First-principles data

Cs2PtS2 (Immm) by r2SCAN+SOC => calculated direct gap Eg,dir 1.867 eV
Mg3N2 (P-3m1) by LDA => calculated direct gap Eg,dir 1.804 eV; vs observed: Mg3N2 (anti-bixbyite, Ia-3): band gap 2.8 eV
tetragonal Ga₂Te₅ (I4/m) by vdW-DF3-opt1 => calculated direct gap Eg,dir 0.973 eV; vs observed: Ga2Te5 (I4/m): smallest direct gap 1.36 eV (film, optical absorption corrected for scattering)
ZnSe, -1% equibiaxial strain in (110) by revPBE0 => calculated direct gap Eg,dir 3.187 eV; vs observed: unstrained ZnSe (zincblende, F-43m): band gap 2.7 eV (298 K)
NaSbTi2O6 (C2/m) by r2SCAN+D3(BJ)-ATM => calculated direct gap Eg,dir 2.110 eV
orthorhombic NaPH₂ (Imm2) by GW (G₀W₀@r2SCAN) => calculated direct gap Eg,dir 4.048 eV
rhombohedral MgScAlO₄ (R3m) by HSE06 => calculated direct gap Eg,dir 6.122 eV
tetragonal BaO₂ (I4/mmm), shear strain of +1.2% between the [001] and [110] directions by HSE06 => calculated direct gap Eg,dir 3.850 eV
NaLi3Sr2S4 (Cm), on the lattice of NaLi3Sr2Se4 by HSE06 => calculated direct gap Eg,dir 4.005 eV
NaO2Cl (Cmcm) by r2SCAN+D4 => calculated direct gap Eg,dir 3.376 eV
trigonal ZrSiC₂ (P3m1), +2.4% (0001) biaxial strain, out-of-plane dimension fixed by r2SCAN => calculated direct gap Eg,dir 1.257 eV
cubic BaSrSi₄ (F4̄3m) by r2SCAN => calculated direct gap Eg,dir 0.895 eV
Sc2Se3 (R-3) by PBEsol => calculated direct gap Eg,dir 0.986 eV; vs observed: Sc2Se3 (Fddd): band gap 2.13 eV
trigonal Ga₅Sc₃N₈ (P3m1), in the unit cell of Ga₅Al₃N₈ by evGW0@PBEsol => calculated direct gap Eg,dir 4.329 eV
trigonal Pb₄HgZnTe₆ (P3m1) by PBEsol+D3 => calculated direct gap Eg,dir 0.581 eV
trigonal BeZn₃Se₄ (P3m1) by HSE06 => calculated direct gap Eg,dir 2.851 eV
monoclinic MgPb₂SnSe₄ (C2/m), at 3 GPa by HSE06 => calculated direct gap Eg,dir 0.803 eV
rhombohedral Ga₃AlP₄ (R3m), uniaxially strained by -2.4% along [0001], zero transverse strain by HSEsol => calculated direct gap Eg,dir 2.308 eV
Ge2BiGaSe5 (Cm), on the lattice of Ge2BiSbSe5 by evGW0@r2SCAN => calculated direct gap Eg,dir 1.194 eV
monoclinic AuNO₂F₆ (P2/m), at 1.5 GPa by B3LYP => calculated direct gap Eg,dir 4.346 eV
RbCdBiI6 (P312), at 1.5 GPa by HSE06 => calculated direct gap Eg,dir 3.454 eV
Hg4S3Se (P3m1) by r2SCAN0+SOC => calculated direct gap Eg,dir 0.793 eV
ScInW2N6 (Pm), -2% biaxial strain in the (100) plane by HSE06 => calculated direct gap Eg,dir 2.591 eV, strain energy per atom 8.263 meV/atom, average in-plane normal stress (+ tensile, − compressive) -4.689 GPa
trigonal FrRbAg₂Te₂ (P3̄m1) by PBEsol => calculated direct gap Eg,dir 0.380 eV